Crystal, Space group, Method, Remark, Cell volume per atom [A^3/atom], experiment
CrMn3Te4, P-3m1, SevenNet-0 (machine-learned potential), not the ground state, 22.6, -
MgCdS2, R3m, PET-OMat-S (machine-learned potential), -, 24.6, -
CuPt-ordered Ga2PAs, -, PBE, -, 22.2, -
Al6P2Sb3As, "Cm, no. 8", r2SCAN, -, 25.1, -
TiRuNiAl, "P4mm, no. 99", PET-OMat-S (machine-learned potential), -, 13.6, -
LuInScAlO6, "R3, no. 146", PBEsol, -, 11.5, -
body-centered tetragonal In, -, LDA, -, 24.8, volume = 25.49 Å³/atom (diffraction)
Al5In3P6As2, "C2, no. 5", GFN1-xTB (tight binding), -, 23.1, -
NaH, "Fm-3m, no. 225", PBEsol, -, 13.7, volume = 14.53 Å³/atom (diffraction)
CsRbPtCl6, "F-43m, no. 216", PBE, -, 31.3, -
chalcopyrite AgInSe2, -, PET-OMAD-S (machine-learned potential), -, 27.3, volume = 27.00 Å³/atom (diffraction)
Ni6CuInAu4, "Pmm2, no. 25", PET-OMat-S (machine-learned potential), -, 15.9, -
Hf3ZrN4, Pm-3m, PET-OMAD-S (machine-learned potential), -, 11.5, -
Cd2SeS, "P-4m2, no. 115", PET-OMat-S (machine-learned potential), -, 28.0, -
SnGeSe4, P2/m, r2SCAN+D3(BJ), -, 24.6, -
K4AgAuSb2, "C2/m, no. 12", vdW-DF-C09, -, 31.7, -
Lu2TaNbO8, "P2, no. 3", PBE, -, 12.1, -
HfPd2, "I4/mmm, no. 139", PBE, -, 17.2, -
Ag, Fm-3m, PET-OMat-S (machine-learned potential), -, 17.9, volume = 17.06 Å³/atom (diffraction)
HfZrTi2O8, "I-4, no. 82", r2SCAN, -, 10.7, -
Cd5HgS3Te3, "Pm, no. 6", Stillinger-Weber (force field), -, 29.1, -
Ga5P2NAs2, "Pm, no. 6", PBE, -, 20.0, -
CaWO4, "I41/a, no. 88", PET-OMAD-S (machine-learned potential), -, 12.8, volume = 13.03 Å³/atom (diffraction)
Nb2MoN3, "Cmcm, no. 63", LDA, -, 10.1, -
ZnNiIn4O8, "F-43m, no. 216", PET-OMat-S (machine-learned potential), -, 13.2, -
In2Ga2AsSb3, "Amm2, no. 38", PBEsol, -, 30.0, -
MgYLu, "C2, no. 5", PBEsol, -, 27.3, -
Cs4BrCl3, Im-3m, PBEsol, -, 35.0, -
HfTiO4, "P2/c, no. 13", PET-MAD-S 1.6 (machine-learned potential), -, 12.7, -
Ge3CSi12, "Pm, no. 6", PBEsol, -, 19.1, -
Sn2GeSi21, Cm, PET-OMat-S (machine-learned potential), -, 21.6, -
BaTaO3, "Pm-3m, no. 221", PBEsol, -, 13.5, -